Computed values

formula & symmetry & theory & remark & E_form [eV/atom] & experiment \\
\hline
CoNi3Cu2Al6 & P4mm & r2SCAN+rVV10 & doubtful: it includes the strain energy of another functional's geometry & -0.50 & - \\
RbKH2I4 & I422 & vdW-DF-cx & - & -1.16 & - \\
Hf2ZrN & Cmmm & HSE & doubtful: it includes the strain energy of another functional's geometry & -0.99 & - \\
MnCu3Te4 & P-43m & HSE & doubtful: it includes the strain energy of another functional's geometry & -0.16 & - \\
Ni5Co5Cu intermetallic & Cm & r²SCAN & doubtful: it includes the strain energy of another functional's geometry & 0.02 & - \\
magnesium hafnium carbide (MgHf2C) & R-3m & r²SCAN & - & -0.58 & - \\
YTi2Ir2 & I4/mmm & LDA & doubtful: it includes the strain energy of another functional's geometry & -0.79 & - \\
Ca3Cd4 & Immm & PET-MAD-S 1.6 (machine-learned potential) & - & -0.33 & - \\
Al5As2Sb3 & Cm & GGA-PBEsol & - & -0.23 & - \\
Rh4NiIn5 & P4/mmm & r2SCAN+rVV10 & - & -0.45 & - \\
sodium indium bismuth iodide (NaIn2BiI6) & R3 & HSE & - & -0.75 & - \\
hafnium zirconium titanium selenide (Hf2ZrTiSe8) & P2 & LDA & doubtful: it includes the strain energy of another functional's geometry & -1.32 & - \\
AgPd5Cd2 intermetallic & I4/mmm & SevenNet-l3i5 (machine-learned potential) & - & -0.27 & - \\
osmium germanide (OsGe) & P213 & HSE & - & -0.04 & - \\
CsHgBrI2 & P21/m & HSE & - & -1.09 & - \\
lanthanum antimonide (LaSb2) & P21/c & MACE-MPA-0 (machine-learned potential) & - & -0.89 & LaSb2 (Cmce): formation enthalpy -276 kJ/mol (300 K, direct-reaction isoperibol calorimetry) \\
TiSiC2 & P3m1 & MACE-MPA-0+D3(BJ) (machine-learned potential) & - & -0.13 & - \\
LaAg4Al2 intermetallic & I4/mmm & GGA-PBEsol & - & -0.29 & - \\
NaLi3Mn2Br4Cl4 & Pm & r²SCAN & - & -1.76 & - \\
SrMg2SnSi & I4mm & PET-MAD-S 1.6 (machine-learned potential) & - & -0.45 & - \\
Mg3HfTi2Pd6 & Cmmm & GGA-PBEsol & - & -0.64 & - \\
lanthanum palladium germanide (La3Pd3Ge) & Imm2 & HSE & doubtful: it includes the strain energy of another functional's geometry & -0.98 & - \\
Sr3Sn2GeF18 & Immm & r²SCAN & - & -3.31 & - \\
rhodium copper sulfide (Rh3Cu3S8) & R-3m & HSE & - & -0.44 & - \\
TaMo5 & P-3m1 & BEEF-vdW & doubtful: it includes the strain energy of another functional's geometry & -0.08 & - \\
IrCo2AgAl4 intermetallic & R-3m & HSE & doubtful: it includes the strain energy of another functional's geometry & -0.39 & - \\
Sc3Hf4Zr4 intermetallic & Immm & r²SCAN & - & 0.05 & - \\
Pb2MgCdSn2Se6 & C2 & HSE & - & -0.64 & - \\
ScZrCu4Ga2 & P-6m2 & r²SCAN & - & -0.39 & - \\
hafnium nickel germanide (HfNi3Ge2) & P63/mmc & GGA-PBEsol & - & -0.55 & - \\
NiAg3Cu2Al8 intermetallic & Pm & mBEEF & doubtful: it includes the strain energy of another functional's geometry & -0.16 & - \\
Sr3MgPd3 & Cmcm & GGA-PBEsol & - & -0.56 & - \\